EuSbF₈ (P2₁/m, #11); r²SCAN; calculated minimum direct band gap 0.84 eV; calculated band gap in the presence of spin-orbit coupling 0.78 eV
Li₂UGeSe₄ (P2/m, #10); HSE06; calculated minimum direct band gap 1.60 eV
AgScTe₂O₈ (Cmmm, #65); HSE06; calculated minimum direct band gap 0.88 eV; calculated band gap in the presence of spin-orbit coupling 0.88 eV; calculated minimum direct band gap with spin-orbit coupling 0.88 eV
Rb₂Ga₄O₇ (P3̄1m, #162); HSE06; calculated minimum direct band gap 4.74 eV; calculated band gap in the presence of spin-orbit coupling 4.73 eV
Mo2SeS3 (P3m1); HSE06; calculated minimum direct band gap 1.62 eV; calculated band gap in the presence of spin-orbit coupling 1.16 eV; vs experiment: Mo2SeS3 (alloy, P63/mmc): optical gap 1.79 eV (1 layer, photoluminescence)
CsBa2ReO6 (R-3); HSE06; calculated minimum direct band gap 3.66 eV; calculated band gap in the presence of spin-orbit coupling 3.36 eV; calculated minimum direct band gap with spin-orbit coupling 3.59 eV
BaSI (C2/m, #12); HSE06; calculated minimum direct band gap 2.66 eV; calculated band gap in the presence of spin-orbit coupling 2.26 eV; calculated minimum direct band gap with spin-orbit coupling 2.66 eV
NaClO3 (P213); HSE06; calculated minimum direct band gap 7.52 eV; calculated band gap in the presence of spin-orbit coupling 7.51 eV
Na₂PtIr₂S₆ (C2/m, #12); HSE06; calculated minimum direct band gap 1.97 eV; calculated band gap in the presence of spin-orbit coupling 1.85 eV; calculated minimum direct band gap with spin-orbit coupling 1.93 eV
FrHBrCl (Pm); r2SCAN+rVV10; calculated minimum direct band gap 4.89 eV; calculated band gap in the presence of spin-orbit coupling 4.67 eV; calculated minimum direct band gap with spin-orbit coupling 4.67 eV
TlGeI₃ (Pnma, #62); HSE06; calculated minimum direct band gap 2.56 eV; calculated band gap in the presence of spin-orbit coupling 2.29 eV; calculated minimum direct band gap with spin-orbit coupling 2.38 eV
KSi (I41/acd); HSE06; calculated minimum direct band gap 1.96 eV; calculated band gap in the presence of spin-orbit coupling 1.76 eV
CsSr(N₃)₃ (C2/c, #15); HSE06; calculated minimum direct band gap 5.19 eV; calculated band gap in the presence of spin-orbit coupling 5.10 eV
C₂₀H₁₁N₃ (P1̄, #2); HSE06; calculated minimum direct band gap 2.03 eV; calculated band gap in the presence of spin-orbit coupling 1.96 eV
Cs2LiRhI6 (P-3m1); HSE06; calculated minimum direct band gap 2.23 eV; calculated band gap in the presence of spin-orbit coupling 1.86 eV; calculated minimum direct band gap with spin-orbit coupling 2.13 eV
AlTaO₄ (P2₁/c, #14); HSE06; calculated minimum direct band gap 4.01 eV; calculated band gap in the presence of spin-orbit coupling 3.97 eV; calculated minimum direct band gap with spin-orbit coupling 3.97 eV